Calculated properties

Calculations on gallium selenide (GaSe) (Pbca) with QSGW with the vertex yield a quasiparticle band gap from QSGW including vertex corrections of 2.49 eV and a vertex-corrected QSGW direct band gap of 2.63 eV. Experimentally, GaSe (2H epsilon layered hexagonal, P-6m2) has a smallest direct gap of 2.02 eV (300 K, optical absorption). Experimentally, GaSe (P-6m2) has a band gap of 2.1 eV (10 K, indirect gap).
With QSGW with the vertex, we obtain for Mg2ScNbO6 (R3) a quasiparticle band gap from QSGW including vertex corrections of 7.03 eV and a vertex-corrected QSGW direct band gap of 7.08 eV.
With QSGW with the vertex, we obtain for CHF3 (R3m) a quasiparticle band gap from QSGW including vertex corrections of 15.34 eV and a vertex-corrected QSGW direct band gap of 16.02 eV.
Calculations on cubic sodium selenoantimonate with QSGW with the vertex yield a quasiparticle band gap from QSGW including vertex corrections of 2.70 eV and a vertex-corrected QSGW direct band gap of 2.70 eV.
With QSGW with the vertex, we obtain for Cd2TeSe (Pmc21) a quasiparticle band gap from QSGW including vertex corrections of 1.84 eV and a vertex-corrected QSGW direct band gap of 1.84 eV.
Calculations on carbon tetrafluoride (CF4) (I-43m) with QSGW with the vertex yield a quasiparticle band gap from QSGW including vertex corrections of 16.41 eV and a vertex-corrected QSGW direct band gap of 16.89 eV.
Calculations on PtSO4 (P42/m) with QSGW with the vertex yield a quasiparticle band gap from QSGW including vertex corrections of 5.84 eV and a vertex-corrected QSGW direct band gap of 6.07 eV.
Calculations on Sc2TiSb2S8 (C2/m) with QSGW with the vertex yield a quasiparticle band gap from QSGW including vertex corrections of 1.50 eV and a vertex-corrected QSGW direct band gap of 1.64 eV.
With QSGW with the vertex, we obtain for RbSnSb (P63mc) a quasiparticle band gap from QSGW including vertex corrections of 0.80 eV and a vertex-corrected QSGW direct band gap of 0.85 eV.
With QSGW with the vertex, we obtain for SbICl6 (C2/m) a quasiparticle band gap from QSGW including vertex corrections of 3.18 eV and a vertex-corrected QSGW direct band gap of 3.25 eV.
With QSGW with the vertex, we obtain for arsenic pentoxide (As2O5) (P41212) a quasiparticle band gap from QSGW including vertex corrections of 5.59 eV and a vertex-corrected QSGW direct band gap of 5.59 eV.